Calculated properties

Within r²SCAN, wadsleyite (Mg2SiO4) (Imma) is found to have a ρ of 3.47 g/cm3, a signed distance to the hull of all other phases (positive above) of 38 meV atom⁻¹ and an atomisation energy per atom of 5.82 eV/atom. In experiments on it, the density is 3.47 g/cm³ (wadsleyite). Within r²SCAN, AsTeSe2 (P1) is found to have an E_form of -0.06 eV/atom. Within r²SCAN, the (011) surface plane of kotoite-type magnesium orthoborate is found to have a surface energy γ of 0.92 J/m2. Within r²SCAN, Lu2MnSn2 (C2/m) is found to have a ρ of 9.07 g/cm3, a signed distance to the hull of all other phases (positive above) of 18 meV atom⁻¹, an atomisation energy per atom of 4.23 eV/atom and a density of states at the Fermi energy of 0.35 per eV per atom. GaNiLa2 (Amm2) (spin-paired calculation) was studied in r²SCAN, where its ρ equals 6.73 g/cm3, its atomisation energy per atom equals 4.28 eV/atom and its density of states at the Fermi energy equals 0.995 per eV per atom. Within r²SCAN, CeMnNi4 (F-43m) is found to have a largest site-resolved magnetic moment of 4.12 μB, a μ_0M of 0.71 T, an unsigned degree of spin polarisation at E_F of 49 % and a lowest energy among non-FM spin configurations, referenced to FM of 100 meV per magnetic atom. In the lab, it shows a saturation moment per atom of 0.8233 μB (cubic MgCu4Sn-type, 2 K, magnetization). Within r²SCAN, the (11-2) surface of γ-Ti3O5 (C2/c) (remark: perhaps lowered by a distortion) is found to have a surface energy γ of 1.17 J/m2. Within r2SCAN+rVV10, Hg3Te2S (P3m1) is found to have a net magnetic moment μ of 0.00 μ_B/atom.